Calculated properties

When AlBN2 (space group P3m1) is calculated with GW (G0W0 from PBE), the computed band gap is 5.58 eV.

When RbKLa2Mg4O8 (space group I4/mmm) is calculated with GGA-PBE (remark: doubtful), the harmonic mean of the directional hole effective masses is 1.033 m0.

When ScV2Ni2N5 (space group Cmmm) is calculated with GGA-PBEsol, the average DOS within approximately ±0.4 eV of the Fermi level is 0.632 states/eV per atom.

When AlIn2N3 (space group Cmc21) is calculated with PW91 (remark: doubtful: it includes the strain energy of another functional's geometry), the enthalpy of mixing ΔH_mix from the P63mc end members InN and AlN is 15.30 meV atom⁻¹.

When the (10-10) face of AlCu (space group R-3m) (7.1 Å thick layer) is calculated with GGA-PBEsol, the computed band gap is 0.00 eV. Experimentally, bulk AlCu (C2/m) has a band gap of 0 eV (metallic, no gap).

We ran PBE+D4 on CuGaAl (space group F-43m) and found that its computed band gap is 0.00 eV.

We ran GGA-PBEsol on Ni6CuInAu4 (space group Pmm2) and found that its mean atomic volume is 15.2 Å3/atom.

When hexagonal close-packed Re is calculated with MACE-MPA-0 (machine-learned potential), the mean atomic volume is 15.2 Å3/atom. When it is measured, the volume is 14.71 Å³/atom (diffraction).

We ran PBE+D3(BJ) on a sheet of InGaSeTe (space group P3m1) (1-layer) and found that its E_form is -0.26 eV/atom.

When CaCdC2O6 (space group R-3) is calculated with PBEsol+D3, the me* is 0.87 m0.

When BaPd2P2 (space group Fmmm) is calculated with rev-vdW-DF2, the average DOS within approximately ±0.4 eV of the Fermi level is 0.389 states/eV per atom.

We ran GGA-PBEsol on a (111) film of MgZr3 (approximately 10 Å thick, with Sn on the outermost Mg sites) and found that its average DOS within approximately ±0.2 eV of the Fermi level is 1.360 states/eV per atom.

When Se substituting for Cl in CaCl2 (space group R-3m) (1 in 32) is calculated with r2SCAN+rVV10, the net μ_spin per cell is 1 μ_B and the maximum local spin moment is 0.629 μ_B.

When HfSi3O8 (space group C2) is calculated with GGA-PBE, the lattice parameter a is 7.541 Å, the unit cell dimension b is 7.671 Å, the c lattice constant is 7.601 Å, the mass density is 2.951 g/cc, the nearest-neighbor distance averaged over all atoms is 1.653 Å and the angle β between the conventional lattice vectors a and c is 90.02 °.

We ran DFT-LDA on WVS4 (space group P-6m2) and found that its average DOS within approximately ±0.4 eV of the Fermi level is 0.382 states/eV per atom, its spin polarisation in the vicinity of the Fermi level is -6.96 % and its maximum local spin moment is 0.379 μ_B.

We ran MS2 on the (100) face of GaAl4P5 (space group I-4) (8.6 Å thick layer) and found that its E_vac − E_CBM is 4.82 eV.

When a neutral vacant hafnium site (site 1 of 3) in Hf3Ti3N4O6 (space group Cm) (48-atom cell, μi = μi(pure element)) is calculated with SevenNet-l3i5 (machine-learned potential), the E_f is 10.54 eV.

We ran DFT-LDA on Ni substituting for Zn (site 1 of 2) in Mg3CdZn2O6 (space group P3m1) (1 in 6) and found that its lattice parameter a is 3.265 Å, its c lattice constant is 15.73 Å, its mean distance between the dopant and its 4 nearest neighbours is 1.939 Å and its relative variation of the volume per atom is -0.256 %.

When the (001) surface of rock-salt TiN (space group Fm-3m) (8.4 Å film) is calculated with BLYP, the average DOS within approximately ±0.2 eV of the Fermi level is 0.542 states/eV per atom.

We ran DFT-LDA on substitutional gallium on the tin site in SnSi3C4 (space group P-43m) (1 out of 4) (remark: doubtful: it includes the strain energy of another functional's geometry) and found that its energy of substitution is -0.23 eV.

We ran GGA-PBEsol on the (11-20) face of LiFeSSe (space group P3m1) (7.0 Å thick layer) (remark: doubtful: it includes the strain energy of another functional's geometry) and found that its E_surf is 0.06 J/m^2.

We ran PET-OMat-S (machine-learned potential) on Cu substituting for Ag in Ag (space group Fm-3m) (1 in 27) and found that its energy of substitution is 0.37 eV.

When Zr6FeTeS (space group P-6) is calculated with LAK, the average DOS within approximately ±0.4 eV of the Fermi level is 0.759 states/eV per atom and the enthalpy of mixing ΔH_mix from the P-62m end members Zr6FeTe2 and Zr6FeS2 is 4.997 meV atom⁻¹.

We ran DFT-LDA on Si3GeS4Se4 (space group P1) and found that its mean atomic volume is 22.9 Å3/atom.